formula & space group & case & functional & remark & result & experimental value \\
\hline
ordered Sc$_{0.5}$In$_{0.5}$N & P4/mmm & - & WC & doubtful & reciprocal of the direction-averaged inverse hole effective mass 0.515 m_e & - \\
GaAgSeTe & R3m & - & r2SCAN+D4 & - & DOS within ~0.2 eV of E$_{F}$ 0.671 states/eV per atom; average band velocity magnitude at E$_{F}$ 4.726 10⁵ m/s & - \\
SiSSe & P3m1 & in the GeSSe lattice & DFT (LDA) & - & electron effective mass m* 0.36 m_e & - \\
zirconium disulphide & Fm-3m & - & WC & doubtful & DOS within ~0.2 eV of E$_{F}$ 0.193 states/eV per atom & - \\
YIn3N4 & Pm-3m & - & DFT-PBEsol & - & volume per atom 13.1 Å³/atom & - \\
Hg$_{4}$Te$_{2}$SeS & Cm & - & PET-OMAD-S (machine-learned potential) & - & heat of formation -0.05 eV per atom & - \\
beta-HGaO$_{2}$ & - & -1% equibiaxial strain in (001) & PET-OMat-S (machine-learned potential) & - & volume per atom 8.2 Å³/atom & unstrained HGaO2 (Pnma): volume 8.19 Å³/atom (diffraction) \\
zirconium silicon sulfide & P4/nmm & +1.6% equibiaxial strain in (110) & PET-MAD-S 1.6 (machine-learned potential) & without LO-TO splitting & maximum zone-center phonon frequency (no LO-TO splitting) 343 cm⁻¹ & unstrained ZrSiS (tetragonal PbFCl-type, P4/nmm): highest zone-centre phonon 347 cm⁻¹ (single crystal, 300 K, Raman spectroscopy) \\
MoSSe & P-6m2 & - & HSE06@PBE & - & calculated band gap 1.20 eV & MoSSe (P3m1): band gap 1.96 eV (film, 1 layer, 13 K, scanning tunnelling spectroscopy) \\
Heusler SnFe$_{2}$Ti & Fm-3m & - & CHGNet 0.3.0 (machine-learned potential) & - & volume per atom 13.8 Å³/atom & volume 13.96 Å³/atom (diffraction) \\
AgRu & P-6m2 & - & DFT-PBE & - & ρ 11.01 g/cc; mean NN distance 2.743 Å; unit-cell parameter a 2.743 Å; lattice parameter c 4.836 Å; avg. NN distance at the Ru site (12 neighbors) 2.817 Å & - \\
Ga$_{2}$YN$_{3}$ & P-3m1 & - & PET-MAD-S 1.6 (machine-learned potential) & - & heat of formation -0.69 eV per atom & - \\
NaCsGeAs$_{2}$ & Ima2 & - & DFT-PBE & - & volume per atom 35.8 Å³/atom & - \\
CsTiCl3 & P63/mmc & -1% biaxial strain in the (0001) plane & DFT-PBE & - & unit-cell parameter a 7.565 Å; lattice parameter c 5.678 Å; ρ 3.389 g/cc; mean NN distance 2.745 Å; smallest first-neighbour distance of cesium 3.644 Å; maximum first-shell bond length around cesium 3.784 Å & - \\
Bi$_{2}$VSr & I4/mmm & - & SevenNet-0 (machine-learned potential) & - & volume per atom 29.9 Å³/atom & - \\
ordered Ge$_{0.3}$Si$_{0.7}$ & Cm & uniaxial strain ∥ [010]: -0.8% & Tersoff (force field) & - & volume per atom 20.7 Å³/atom & - \\
ScGaO$_{3}$ & R-3 & uniaxial strain ∥ [11-20]: -1.5% & PET-OMat-S (machine-learned potential) & - & volume per atom 11.0 Å³/atom & - \\
CaCu5-type Cu$_{5}$Y & - & - & DFT-PBE & - & DOS within ~0.2 eV of E$_{F}$ 0.569 states/eV per atom & - \\
ordered ZnSe$_{0.5}$Te$_{0.5}$ & P3m1 & 8 GPa & DFT-PBEsol & - & ΔV/V -10.50 % & - \\
CoRhRu$_{2}$ & Pmm2 & - & DFT-PBEsol & - & DOS within ~0.4 eV of E$_{F}$ 1.190 states/eV per atom; max. atomic spin moment m$_{s}$ 1.124 μ_B & - \\
HfCrAgS$_{4}$ & P2/m & uniaxial strain ∥ [100]: +0.8% & PET-OMat-S (machine-learned potential) & - & volume per atom 20.6 Å³/atom & - \\
Li$_{2}$GeTeO$_{6}$ & R3 & - & DFT-PBEsol & - & calculated band gap 1.62 eV & band gap 4.65 eV (powder, diffuse reflectance) \\
half-Heusler MnPdSb & F-43m & - & DFT-PBEsol & - & magnetic moment 1.34 μB per atom & saturation moment per atom 1.32 μB (C1b) \\
EuIn2Si2 & P4mm & - & DFT-PBEsol & - & magnetic moment 1.37 μB per atom & - \\
TaSnSe4 & - & sheet & DFT-PBEsol & - & heat of formation -0.52 eV per atom & - \\
V$_{3}$C$_{2}$F & P-4m2 & -2.4% equibiaxial strain in (001) & DFT-PBE & - & magnetic moment 0.24 μB per atom & - \\
Si$_{2}$GeO$_{6}$ & C222 & under uniaxial strain of +2.4% in the [100] direction, other dimensions fixed & DFT-PBEsol & - & calculated minimum direct energy gap 4.551 eV & - \\
BiSnSbS$_{4}$ & R3m & - & r2SCAN+rVV10 & - & DOS within ~0.2 eV of E$_{F}$ 0.447 states/eV per atom & - \\
YAl2InN4 & P2/m & - & PET-MAD-S 1.6 (machine-learned potential) & - & volume per atom 10.8 Å³/atom & - \\
Cr$_{2}$BiYO$_{6}$ & R3 & +2.4% equibiaxial strain in (0001) & DFT-PBE & - & magnetic moment 0.60 μB per atom & - \\
ordered Hf$_{0.5}$Ti$_{0.5}$S$_{3}$ & - & nanosheet, in-plane ε$_{xx}$ = ε$_{yy}$ = +2% & DFT-PBEsol & doubtful & IP 5.84 eV & - \\
CsCl-type MnHg & Pm-3m & - & SCAN & doubtful: it includes the strain energy of another functional's geometry & heat of formation 0.05 eV per atom & formation enthalpy -1 kcal/mol, or -0.0217 eV/atom \\